First-principles data

HSE06+D3 run on Al3As3Si3SeS2 in P31m finished: calculated Eg = 1.85 eV
HSEsol run on Li2HF in C2/m finished: calculated Eg = 6.13 eV
evGW@r²SCAN run on Ba2InO3F in P4/nmm finished: calculated Eg = 4.20 eV [measured: band gap = 4.28 eV (powder, diffuse reflectance)]
DFT-HSE06 run on RuWCN in Amm2 finished: calculated Eg = 0.00 eV
DFT-HSE06 run on Zn3HfTi2N6 in C2/m finished: calculated Eg = 1.80 eV
rVV10 run on ordered WSe1.5Te0.5 in P3m1 finished: calculated Eg = 0.81 eV
HSE06+D3 run on Pb2CdI6 in P-31m finished: calculated Eg = 3.17 eV
HSEsol run on RuPt in P4/mmm finished: calculated Eg = 0.00 eV